Calculated properties

BaSbF₅ (space group Pbcm) / r2SCAN+rVV10 / B0: 32 GPa
In₃GaBi₄ (space group P-43m) / r2SCAN+rVV10 / B0: 40 GPa
Al₂ZrO₅ (space group Pbam) / r²SCAN / B0: 163 GPa
LaTaTcO₆ (space group C2/m) / r²SCAN / B0: 178 GPa
MgCd2FeSn2O8 (space group C2) / r2SCAN+U / B0: 146 GPa
NbVAs2 (space group P21/m) / r²SCAN / B0: 122 GPa
CuCl₂ (space group I4₁/a) / r2SCAN+U / B0: 19 GPa
Fe₃Co₂Si₂ (space group P-4m2) / r²SCAN / B0: 213 GPa
Sr₅Bi₆NiO₁₂Cl₆ (space group Amm2) / r2SCAN+rVV10 / B0: 51 GPa
Co3Pd2Cu4H5 (space group I4/mmm) / r²SCAN / B0: 157 GPa
MnZrNbN2 (space group P4/nmm) / r²SCAN / B0: 217 GPa
La₂BiCoTiN₃ (space group P4/nmm) / GGA-PBEsol / B0: 112 GPa
PbTiO₃ (space group P2/c) / r²SCAN / B0: 48 GPa [observed: PbTiO3 (tetragonal perovskite, P4mm): bulk modulus = 85.7 GPa (X-ray diffraction)]
GdAlO₃ perovskite (space group Pnma) / r²SCAN / B0: 203 GPa [observed: bulk modulus = 191 GPa (orthorhombic perovskite, single crystal, single-crystal XRD)]
Zr15N16 (space group Im-3m) / r²SCAN / B0: 249 GPa
Ca₄TiAs₄ (space group P-43n) / r²SCAN / B0: 52 GPa